When C6H2B2Cl2O4 in P-1, no. 2 (under 2 GPa) is calculated with rVV10 (remark: doubtful), the hole mass (harmonic mean over directions) is 1.450 m_e.

When Zr3NiO in Cmcm, no. 63 (under biaxial strain of +1.5% in the (010) plane) is calculated with DFT-r2SCAN, the energy relative to the unstrained cell is 6.513 meV/atom and the mean in-plane stress, positive in tension is 4.271 GPa.

We ran DFT (LDA) on Al3P2As in C2/m, no. 12 (Immm atomic arrangement) and found that its density of states within about 0.4 eV of the Fermi level is 0.336 states/eV per atom.

We ran DFT-HSE06 on PbBi2O4 in C2/m, no. 12 and found that its volume is 19 Å³ per atom.

We ran PET-MAD-S 1.6 (machine-learned potential) on BaAu in Pm-3m and found that its formation energy is -0.8 eV per atom.

We ran MS2 on CuAgAl2Te4 in Aem2, no. 39 (remark: doubtful: it includes the strain energy of another functional's geometry) and found that its formation energy is -0.3 eV per atom.

When Ta2RuPt in Cmmm, no. 65 (+0.8% uniaxial strain parallel to [001]) is calculated with DFT-r2SCAN, the longest distance from Pt to its first shell of neighbours is 2.928 Å and the mean transverse strain is -0.281 %.

We ran DFT-r2SCAN on Sc2Al2B3N7 in Imm2, no. 44 and found that its mean electron effective mass is 0.54 electron masses.

When B6As5Sb in Pm, no. 6 (under biaxial strain of -1% in the (100) plane) is calculated with PET-OMat-S (machine-learned potential), the volume is 14 Å³ per atom.

We ran DFT-HSE06 on TiNiPt2AlGa in Pmm2, no. 25 (Pmm2 ordered phase, 0% dissimilar pairs) (remark: doubtful: it includes the strain energy of another functional's geometry) and found that its formation energy is -0.8 eV per atom.

We ran PBEsol+U on Li2PbMnCl6 in P-1 (spins parallel) and found that its net magnetic moment is 0.5 μB per atom.

We ran DFT-PBEsol on InAl2GaAs2Sb2 in Cm, no. 8 and found that its onset of strong absorption (10 per μm) is 1.837 eV, its reflectance at 589 nm is 41.60 %, its refractive index at 589 nm is 4.473, its extinction coefficient at 589 nm is 0.827, its refractive index at 193 nm is 0.868 and its extinction coefficient at 193 nm is 2.348.

When MnNiS2 in R-3m, no. 166 is calculated with DFT-HSE06, the net magnetic moment is 0.7 μB per atom.

We ran DFT-r2SCAN on BaBiO3 in Pm-3m, no. 221 (under 3 GPa) and found that its volume is 16 Å³ per atom. In the lab, BaBiO3 (C2/m) at ambient pressure shows a volume of 16.42 Å³/atom (diffraction).

When HfInSe2 in R-3m, no. 166 is calculated with DFT-PBEsol, the formation energy is -0.9 eV per atom.

We ran HSE06+D3(BJ) on HgSbAs in R3m, no. 160 (remark: doubtful: it includes the strain energy of another functional's geometry) and found that its formation energy is 0.1 eV per atom.

We ran mBJ on LaSc3O6 in Imm2, no. 44 (under biaxial strain of +0.5% in the (010) plane) and found that its hole mass (harmonic mean over directions) is 1.394 m_e.

We ran r2SCAN-L on CsK5P2 in P3m1, no. 156 (lattice fixed to that of RbK5P2) and found that its mean electron effective mass is 0.19 electron masses.

We ran PET-OMat-S (machine-learned potential) on CaNbNO2 in I4/mcm, no. 140 and found that its lowest optical phonon at the zone centre (negative if imaginary) is -300.4 cm⁻¹.

We ran GLLB-SC on CCl4 in Fdd2, no. 43 and found that its mean electron effective mass is 2.02 electron masses.

When SrVF6 in R-3m (spins alternating (10-11) planes) is calculated with DFT-r2SCAN (remark: doubtful: it includes the strain energy of another functional's geometry), the energy relative to the ferromagnetic start is -13.26 meV per V atom.

When NaInTe in Cmcm, no. 63 is calculated with DFT-PBEsol, the calculated band gap is 0.0 eV.

We ran rVV10 on Hf3TaS2Te5Se in Pm (+1.5% biaxial strain in the (010) plane) and found that its volume is 29 Å³ per atom.

When Si3C2Sn in P3m1 (at 8 GPa) is calculated with DFT-r2SCAN, the density of states within about 0.4 eV of the Fermi level is 0.120 states/eV per atom.